γ-VH2 (Fm-3m): theory against experiment

Density. Calculations give 4.871 g/cm³ with PBEsol, 4.79 g/cm³ with r2SCAN, 4.82 g/cm³ with r2SCAN+rVV10 and 4.717 g/cm³ with PBE. Measurements give 4.51 g/cm³ and 4.55 g/cm³.

Volume. Calculations give 6.205 Å³/atom with PW91, 6.233 Å³/atom with PET-OMat-S (machine-learned potential), 6.228 Å³/atom with MACE-MPA-0 (machine-learned potential), 6.221 Å³/atom with PBE, 6.12 Å³/atom with r2SCAN, 6.146 Å³/atom with CHGNet 0.3.0 (machine-learned potential), 5.888 Å³/atom with LDA, 6.08 Å³/atom with r2SCAN+rVV10, 6.02 Å³/atom with PBEsol, 6.355 Å³/atom with revPBE, 6.065 Å³/atom with WC, 6.009 Å³/atom with PET-OMAD-S (machine-learned potential) and 6.082 Å³/atom with vdW-DF-cx. Experiment gives 6.49 Å³/atom (diffraction).

Cohesive energy. Calculations give 3.46 eV/atom with r2SCAN+rVV10, 3.52 eV/atom with PBE and 3.35 eV/atom with r2SCAN. Measurements give 3.42 eV per atom.

Lattice constant a. Calculations give 4.211 Å with PBE, 4.187 Å with r2SCAN and 4.164 Å with PBEsol. Measurements give 4.275 Å (CaF2 type) and 4.271 Å (fcc).